Calculated properties

tetragonal ordered PbZr0.5Ti0.5O3 in P4/mmm by MACE-MPA-0 (machine-learned potential) (remark: without LO-TO splitting) → highest phonon wavenumber at q = 0 (without LO–TO splitting) 749 cm⁻¹
V2Ni in Fm-3m, at 3 GPa by MEAM (force field) → minimum optical phonon frequency ω_min at the Γ point (imaginary modes negative) 214.9 cm⁻¹
trigonal Ag2CuAl in P3m1, uniaxial strain ∥ [11-20]: -1.6% by EAM (force field) → E_strain 1.416 meV per atom, uniaxial stress (+ tensile, − compressive) -1.839 GPa
tetragonal FeNi2Ge in P4/mmm, (001) plane strained biaxially by +2% by SevenNet-0 (machine-learned potential) (remark: not the ground state) → cell volume per atom 12 Å³/atom
hexagonal BN, uniaxial strain ∥ [11-20]: -2% by rev-vdW-DF2 → cell volume per atom 9 Å³/atom; vs experiment: unstrained BN (P63/mmc): volume = 9.04 Å³/atom (diffraction)
trigonal Sn2GeTe3 in P-3m1 by optB88-vdW → computed minimum direct band gap 0.383 eV
ScLuAl2O6 in I-42m by r2SCAN meta-GGA → minimum optical phonon frequency ω_min at the Γ point (imaginary modes negative) -253.1 cm⁻¹
hexagonal KBeSb in P6_3mc by DFT (PBEsol) (remark: doubtful) → average high-frequency dielectric constant 7.817, zero-frequency electronic refractive index (directional average) 2.796